1. Mg2HfGe5Se12 (space group P312): DFT-r2SCAN mean atomic volume 25.6 A^3/atom
2. tetragonal Al1 Ga1 K1 Se4 Tl1 (space group P-42c): DFT-HSE06 mean atomic volume 26.8 A^3/atom
3. monoclinic Cu1 Sb1 Te1 (space group Cm): DFT-r2SCAN mean atomic volume 28.4 A^3/atom
4. tetragonal Cl1 Ge2 S1 Y2 (space group P4/nmm): DFT-r2SCAN mean atomic volume 21.0 A^3/atom
5. trigonal B1 O4 V1 (space group P3121): DFT-r2SCAN mean atomic volume 11.9 A^3/atom
6. monoclinic Ni1 S6 Ta2 (space group C2/m): r²SCAN+rVV10 mean atomic volume 19.0 A^3/atom
7. hexagonal C2 N2 Re5 (space group P63mc), spin-unpolarized: DFT-r2SCAN mean atomic volume 11.0 A^3/atom
8. rhombohedral C2 Te1 Zr3 (space group R-3m): DFT-r2SCAN mean atomic volume 17.9 A^3/atom
9. Cs2O (space group P63/mmc): HSE06+D3 mean atomic volume 29.8 A^3/atom [experimental value: Cs2O (R-3m): volume 33.10 Å³/atom (diffraction)]
10. triclinic Bi8 In3 Ir1 O28 Sb1 Ta3 (space group P1): DFT-HSE06 mean atomic volume 14.1 A^3/atom
11. hexagonal ordered WSe1.5S0.5 (space group P63/mmc): DFT-r2SCAN mean atomic volume 21.1 A^3/atom
12. Zr8Ge8Sb2AsTe5 (space group Cmm2): DFT-PBEsol mean atomic volume 20.6 A^3/atom